Calculated properties

r²SCAN gives Ba2Au2GaSn [Pmc21, orthorhombic] (superlattice with a 1 + 1 repeat) a density ρ of 8.385 g/cm3, a mean nearest-neighbour distance of 2.966 Å, a cell parameter a of 4.800 Å, a unit cell dimension b of 8.377 Å, a unit-cell edge length c of 8.442 Å and an average bond length from Sn to its 4 closest atoms of 3.018 Å. HSE06 predicts that LiLuPdSi [F-43m, cubic] has a density ρ of 8.222 g/cm3, a mean nearest-neighbour distance of 2.748 Å, a cell parameter a of 6.346 Å and an average bond length from Si to its 8 closest atoms of 2.748 Å. PBEsol gives TiCo2Si [Fm-3m] a density ρ of 7.033 g/cm3, a mean nearest-neighbour distance of 2.459 Å, a cell parameter a of 5.678 Å and an average bond length from Co to its 12 closest atoms of 2.585 Å. Experiment gives it a = 5.743 Å. HSE06 predicts that Rb4CuAgP2 [C2/m, monoclinic] (superlattice with a 1 + 1 repeat) has a density ρ of 3.860 g/cm3, a mean nearest-neighbour distance of 2.907 Å, a cell parameter a of 7.741 Å, a unit cell dimension b of 10.40 Å, a unit-cell edge length c of 6.149 Å and a conventional unit cell angle β of 91.16 degrees. HSE06 gives PtGeSe [P213] a density ρ of 10.50 g/cm3, a mean nearest-neighbour distance of 2.465 Å, a cell parameter a of 6.030 Å and an average bond length from Se to its 4 closest atoms of 2.526 Å. When PtGeSe (orthorhombic, Pca21) is measured, the density is 10.52 g/cm³ (X-ray density). r²SCAN gives ZrPdPtSiGe [C222, orthorhombic] (superlattice with a 1 + 1 repeat) a density ρ of 9.907 g/cm3, a mean nearest-neighbour distance of 2.511 Å, a cell parameter a of 5.655 Å, a unit cell dimension b of 10.25 Å, a unit-cell edge length c of 5.709 Å and an average bond length from Si to its 5 closest atoms of 2.405 Å. PBEsol predicts that PtAuNiGa [P4/mmm, tetragonal] (superlattice with a 2 + 2 repeat) has a density ρ of 15.32 g/cm3, a mean nearest-neighbour distance of 2.654 Å, a cell parameter a of 3.947 Å, a unit-cell edge length c of 14.48 Å, an average bond length from Pt to its 12 closest atoms of 2.684 Å and an average bond length from Au to its 12 closest atoms of 2.748 Å. r²SCAN predicts that Cs4Cd4P2BiSb [P4mm, tetragonal] (superlattice with a 2 + 2 repeat) has a density ρ of 5.610 g/cm3, a mean nearest-neighbour distance of 3.134 Å, an average bond length from Bi to its 4 closest atoms of 3.003 Å and an average bond length from Sb to its 4 closest atoms of 2.946 Å. r²SCAN gives Ti2Ta2NbWCo2 [P-4m2] (1 + 1 superlattice) a density ρ of 11.71 g/cm3, a mean nearest-neighbour distance of 2.694 Å, a cell parameter a of 4.404 Å, a unit-cell edge length c of 6.228 Å, an average bond length from Nb to its 8 closest atoms of 2.702 Å and an average bond length from W to its 8 closest atoms of 2.692 Å. r²SCAN gives RuBC [P21/m, monoclinic] (superlattice with a 2 + 2 repeat) a density ρ of 7.702 g/cm3, a mean nearest-neighbour distance of 1.746 Å, a cell parameter a of 4.093 Å, a unit cell dimension b of 4.342 Å, a unit-cell edge length c of 6.059 Å and a conventional unit cell angle β of 97.06 degrees. HSE06 gives BaSrCaMgCd2Sb2As2 [Cm] (1 + 1 superlattice) a density ρ of 5.217 g/cm3, a mean nearest-neighbour distance of 2.934 Å, a cell parameter a of 18.25 Å, a unit cell dimension b of 4.478 Å, a unit-cell edge length c of 7.070 Å and a conventional unit cell angle β of 90.28 degrees. r²SCAN gives Tl2Al2P2SbAs [Pm, monoclinic] (superlattice with a 2 + 2 repeat) a density ρ of 5.612 g/cm3, a mean nearest-neighbour distance of 2.526 Å, a cell parameter a of 8.484 Å, a unit cell dimension b of 4.194 Å, a unit-cell edge length c of 12.00 Å and a conventional unit cell angle β of 90.03 degrees. r²SCAN predicts that ZrTiTe2 [P-6m2] (3 + 3 superlattice) has a density ρ of 7.178 g/cm3, a mean nearest-neighbour distance of 2.854 Å, a cell parameter a of 3.743 Å, a unit-cell edge length c of 22.56 Å, an average bond length from Zr to its 6 closest atoms of 2.920 Å and an average bond length from Ti to its 6 closest atoms of 2.810 Å. HSE06 gives Sr3Ca3SeTeS4 [C2, monoclinic] (superlattice with a 2 + 2 repeat) a density ρ of 3.624 g/cm3, a mean nearest-neighbour distance of 2.918 Å, a cell parameter a of 7.390 Å, a unit cell dimension b of 12.80 Å, a unit-cell edge length c of 14.13 Å and a conventional unit cell angle β of 100.1 degrees. r²SCAN gives MnCo2 [Fd-3m, cubic] a density ρ of 7.822 g/cm3, a mean nearest-neighbour distance of 2.485 Å, a cell parameter a of 6.645 Å and an average bond length from Mn to its 16 closest atoms of 2.786 Å. PBEsol gives Mn2Co2Pt2AlGa [P-4m2, tetragonal] (superlattice with a 1 + 1 repeat) a density ρ of 11.45 g/cm3, a mean nearest-neighbour distance of 2.557 Å, a cell parameter a of 4.184 Å, a unit-cell edge length c of 5.918 Å, an average bond length from Al to its 8 closest atoms of 2.557 Å and an average bond length from Ga to its 8 closest atoms of 2.567 Å. HSE06+D3 predicts that YLuTa2S8 [P2/m, monoclinic] (superlattice with a 1 + 1 repeat) has a density ρ of 5.266 g/cm3, a mean nearest-neighbour distance of 2.476 Å, a cell parameter a of 6.471 Å, a unit cell dimension b of 3.623 Å, a unit-cell edge length c of 11.87 Å and a conventional unit cell angle β of 90.78 degrees. PBEsol gives SrTiO3 [Amm2, orthorhombic] a density ρ of 5.145 g/cm3, a mean nearest-neighbour distance of 2.072 Å, a cell parameter a of 3.893 Å, a unit cell dimension b of 5.514 Å, a unit-cell edge length c of 5.518 Å and an average bond length from Sr to its 12 closest atoms of 2.757 Å. Experiment gives SrTiO3 (Pm-3m) a density of 5.13 g/cm³ (synthetic). r²SCAN gives Ir2GaSn [P-6m2] a density ρ of 13.29 g/cm3, a mean nearest-neighbour distance of 2.597 Å, a cell parameter a of 3.811 Å, a unit-cell edge length c of 5.687 Å and an average bond length from Ga to its 6 closest atoms of 2.573 Å. r²SCAN predicts that Ca4Cu3Ag3Ga2 [R-3m, rhombohedral] (superlattice with a 2 + 2 repeat) has a density ρ of 5.699 g/cm3, a mean nearest-neighbour distance of 2.805 Å, a cell parameter a of 5.566 Å, a unit-cell edge length c of 53.03 Å, an average bond length from Ag to its 6 closest atoms of 2.832 Å and an average bond length from Cu to its 6 closest atoms of 2.704 Å. PBEsol predicts that Co4NiPt [Pmn21] (2 + 2 superlattice) has a density ρ of 12.03 g/cm3, a mean nearest-neighbour distance of 2.440 Å, a cell parameter a of 3.553 Å, a unit cell dimension b of 5.040 Å, a unit-cell edge length c of 7.545 Å and an average bond length from Pt to its 12 closest atoms of 2.541 Å. r²SCAN gives ZrTaC2 [P-3m1, trigonal] (superlattice with a 3 + 3 repeat) a density ρ of 10.23 g/cm3, a mean nearest-neighbour distance of 2.274 Å, a cell parameter a of 3.238 Å, a unit-cell edge length c of 15.88 Å, an average bond length from Ta to its 6 closest atoms of 2.253 Å and an average bond length from Zr to its 6 closest atoms of 2.330 Å. r²SCAN predicts that HfZrZnN [Amm2] (1 + 1 superlattice) has a density ρ of 9.483 g/cm3, a mean nearest-neighbour distance of 2.313 Å, a cell parameter a of 4.408 Å, a unit cell dimension b of 3.255 Å, a unit-cell edge length c of 17.04 Å and an average bond length from Zr to its 2 closest atoms of 2.235 Å. r²SCAN predicts that LaCdSi [I41md, tetragonal] has a density ρ of 6.128 g/cm3, a mean nearest-neighbour distance of 2.834 Å, a cell parameter a of 4.422 Å, a unit-cell edge length c of 15.49 Å and an average bond length from Cd to its 3 closest atoms of 2.567 Å.